r2SCAN meta-GGA gives Ga6N3P2As in Pm a mass density of 5.263 g/cc, an average distance from each atom to its closest neighbor of 2.069 Å, a lattice parameter a of 6.159 Å, a b lattice parameter of 3.551 Å, a lattice constant c of 8.618 Å and a ∠(a, c) of the conventional cell of 91.01 degrees.

DFT (PBEsol) gives NbFeNi2 in P4/mmm a mass density of 9.346 g/cc, an average distance from each atom to its closest neighbor of 2.512 Å, a lattice parameter a of 3.553 Å, a lattice constant c of 3.747 Å and a mean Nb–neighbor distance (12 nearest neighbors) of 2.558 Å.

r2SCAN meta-GGA gives K2BrCl in #123 (3/3 superlattice) a mass density of 2.384 g/cc, an average distance from each atom to its closest neighbor of 3.170 Å, a lattice parameter a of 4.572 Å, a lattice constant c of 19.34 Å, a mean Br–neighbor distance (6 nearest neighbors) of 3.257 Å and a mean Cl–neighbor distance (6 nearest neighbors) of 3.204 Å.

r2SCAN meta-GGA predicts that AlNiCoSi2 in #13 (2/2 superlattice) has a mass density of 5.439 g/cc, an average distance from each atom to its closest neighbor of 2.265 Å, a lattice parameter a of 4.560 Å, a b lattice parameter of 7.886 Å, a lattice constant c of 6.818 Å and a ∠(a, c) of the conventional cell of 90.08 degrees.

HSE06 hybrid DFT gives YSF in #12 a mass density of 3.990 g/cc, an average distance from each atom to its closest neighbor of 2.447 Å, a lattice parameter a of 9.155 Å, a b lattice parameter of 3.930 Å, a lattice constant c of 6.721 Å and a ∠(a, c) of the conventional cell of 105.5 degrees. When YSF (hexagonal β, P63/mmc) is measured, the density is 3.97 g/cm³ (X-ray density).

DFT (PBEsol) gives FeAlLa2O6 in #166 (2/2 superlattice) a mass density of 6.939 g/cc, an average distance from each atom to its closest neighbor of 2.041 Å, a lattice parameter a of 5.365 Å, a lattice constant c of 26.30 Å, a mean Al–neighbor distance (6 nearest neighbors) of 1.878 Å and a mean Fe–neighbor distance (6 nearest neighbors) of 1.916 Å.

r2SCAN meta-GGA gives TaPdPtNi in P4/nmm (1 + 1 superlattice) a mass density of 15.60 g/cc, an average distance from each atom to its closest neighbor of 2.713 Å, a lattice parameter a of 3.837 Å, a lattice constant c of 7.822 Å, a mean Pt–neighbor distance (12 nearest neighbors) of 2.727 Å and a mean Pd–neighbor distance (12 nearest neighbors) of 2.734 Å.

r2SCAN meta-GGA gives IrSi2 in #12 a mass density of 9.283 g/cc, an average distance from each atom to its closest neighbor of 2.394 Å, a lattice parameter a of 8.228 Å, a b lattice parameter of 3.478 Å, a lattice constant c of 7.189 Å and a ∠(a, c) of the conventional cell of 120.3 degrees.

r2SCAN meta-GGA gives Au2TaMg in #123 a mass density of 14.36 g/cc, an average distance from each atom to its closest neighbor of 2.852 Å, a lattice parameter a of 3.012 Å, a lattice constant c of 7.635 Å and a mean Au–neighbor distance (12 nearest neighbors) of 2.911 Å.

r2SCAN meta-GGA predicts that ZnCoGe in #38 has a mass density of 7.555 g/cc, an average distance from each atom to its closest neighbor of 2.400 Å, a lattice parameter a of 4.042 Å, a b lattice parameter of 5.264 Å, a lattice constant c of 8.139 Å and a mean Ge–neighbor distance (6 nearest neighbors) of 2.482 Å.

r2SCAN meta-GGA gives Ni5Cu5Ti2 in #51 (2/2 superlattice) a mass density of 8.408 g/cc, an average distance from each atom to its closest neighbor of 2.463 Å, a lattice parameter a of 10.74 Å, a b lattice parameter of 3.641 Å, a lattice constant c of 7.139 Å and a mean Ni–neighbor distance (12 nearest neighbors) of 2.523 Å.

r2SCAN meta-GGA gives InAu3Cu3Ag in #187 (3/3 superlattice) a mass density of 13.07 g/cc, an average distance from each atom to its closest neighbor of 2.675 Å, a lattice parameter a of 5.680 Å, a lattice constant c of 13.69 Å, a mean Cu–neighbor distance (12 nearest neighbors) of 2.745 Å and a mean Au–neighbor distance (12 nearest neighbors) of 2.897 Å.

r2SCAN meta-GGA gives AuAgKFrTe2 in #156 (1/1 superlattice) a mass density of 6.501 g/cc, an average distance from each atom to its closest neighbor of 3.114 Å, a lattice parameter a of 4.775 Å, a lattice constant c of 10.63 Å, a mean Ag–neighbor distance (3 nearest neighbors) of 2.757 Å and a mean Au–neighbor distance (3 nearest neighbors) of 2.757 Å.

DFT (PBEsol) gives NiCoLa2 in #187 (4/4 superlattice) a mass density of 7.561 g/cc, an average distance from each atom to its closest neighbor of 2.626 Å, a lattice parameter a of 4.587 Å, a lattice constant c of 19.07 Å, a mean Co–neighbor distance (2 nearest neighbors) of 2.338 Å and a mean Ni–neighbor distance (2 nearest neighbors) of 2.429 Å.

HSE06 hybrid DFT predicts that chalcopyrite AlAgS2 has a mass density of 3.868 g/cc, a lattice parameter a of 5.738 Å and a mean Al–neighbor distance (4 nearest neighbors) of 2.259 Å. In experiments on it, the density is 3.94 g/cm³ (chalcopyrite) and a = 5.69, c = 10.24 Å (experiment).

r2SCAN meta-GGA predicts that Fe2Mn2NbTa in #51 (2/2 superlattice) has a mass density of 10.84 g/cc, an average distance from each atom to its closest neighbor of 2.487 Å, a lattice parameter a of 4.667 Å, a b lattice parameter of 4.846 Å, a lattice constant c of 6.714 Å and a mean Nb–neighbor distance (16 nearest neighbors) of 2.819 Å.

r2SCAN meta-GGA predicts that Nb6TlIn in P-4m2 (2 + 2 superlattice) has a mass density of 9.702 g/cc, an average distance from each atom to its closest neighbor of 2.726 Å, a lattice parameter a of 5.316 Å, a lattice constant c of 10.62 Å, a mean In–neighbor distance (12 nearest neighbors) of 2.965 Å and a mean Tl–neighbor distance (12 nearest neighbors) of 2.976 Å.

DFT (PBEsol) gives Zr2SnPt in C2/m (4 + 4 superlattice) a mass density of 9.975 g/cc, an average distance from each atom to its closest neighbor of 2.770 Å, a lattice parameter a of 10.54 Å, a b lattice parameter of 3.768 Å, a lattice constant c of 16.65 Å and a ∠(a, c) of the conventional cell of 91.61 degrees.

r2SCAN meta-GGA gives GaAlFe2Cr4 in #47 (1/1 superlattice) a mass density of 7.608 g/cc, an average distance from each atom to its closest neighbor of 2.416 Å, a lattice parameter a of 2.861 Å, a b lattice parameter of 3.888 Å, a lattice constant c of 8.170 Å and a mean Al–neighbor distance (14 nearest neighbors) of 2.619 Å.

r2SCAN meta-GGA predicts that Ir4Ta2ScYSb4 in #6 (1/1 superlattice) has a mass density of 11.58 g/cc, an average distance from each atom to its closest neighbor of 2.638 Å, a lattice parameter a of 6.303 Å, a b lattice parameter of 4.460 Å, a lattice constant c of 8.936 Å and a ∠(a, c) of the conventional cell of 90.25 degrees.

HSE06 hybrid DFT gives TlAgS in P4/nmm a mass density of 7.725 g/cc, an average distance from each atom to its closest neighbor of 2.849 Å, a lattice parameter a of 4.208 Å, a lattice constant c of 8.360 Å and a mean S–neighbor distance (4 nearest neighbors) of 2.685 Å.

DFT (PBEsol) predicts that Pt6FeCr in #123 (1/1 superlattice) has a mass density of 18.44 g/cc, an average distance from each atom to its closest neighbor of 2.727 Å, a lattice parameter a of 5.458 Å, a lattice constant c of 3.864 Å, a mean Cr–neighbor distance (12 nearest neighbors) of 2.731 Å and a mean Fe–neighbor distance (12 nearest neighbors) of 2.729 Å.

r2SCAN meta-GGA gives Y4GePTe2 in #65 a mass density of 5.539 g/cc, an average distance from each atom to its closest neighbor of 2.981 Å, a lattice parameter a of 8.476 Å, a b lattice parameter of 11.93 Å, a lattice constant c of 4.237 Å and a mean Y–neighbor distance (6 nearest neighbors) of 2.991 Å.

r2SCAN meta-GGA gives CuMgAg2Sc4 in #12 (2/2 superlattice) a mass density of 5.042 g/cc, an average distance from each atom to its closest neighbor of 2.847 Å, a lattice parameter a of 9.745 Å, a b lattice parameter of 6.777 Å, a lattice constant c of 9.646 Å and a ∠(a, c) of the conventional cell of 91.38 degrees.